{"formula": "wurtzite InAs", "sg": "P63mc", "xc": "r2SCAN", "remark": "without LO-TO splitting", "ω_max(Γ) [1/cm]": 212, "measured": "InAs (P63mc): highest zone-centre phonon 217.2 cm⁻¹ (nanostructure, 78 K, Raman scattering)"}